| Formula | Symmetry | Case | Method | r2SCAN-calculated frequency ω of the softest q = 0 optical phonon (imaginary values given as negative) [cm⁻¹] | Maximum Γ-point phonon frequency ω_max (r²SCAN, no non-analytic term correction) [cm⁻¹] | Lowest cell-doubling phonon frequency (r2SCAN, negative if imaginary) [cm⁻¹] | Wavenumber of the largest imaginary mode at the r²SCAN level (written as negative, 0 if absent) [cm⁻¹] | Highest r2SCAN phonon frequency [cm⁻¹] | Mode-averaged phonon frequency ω_avg from the r2SCAN meta-GGA [cm⁻¹] | experimental value |
|---|---|---|---|---|---|---|---|---|---|---|
| tetragonal strontium disulfide (SrS2) | I4/mcm, no. 140 | element: Sr | r²SCAN, harmonic | 87 | 485 | 64 | 0 | 485 | 188 | SrS2 (C2/c): highest zone-centre phonon = 474 cm⁻¹ (nanostructure, Raman) |
| tetragonal Cs3BaHTe2 | I4mm, no. 107 | element: Ba | r²SCAN, harmonic | 22 | 801 | 4 | 0 | 840 | 152 | - |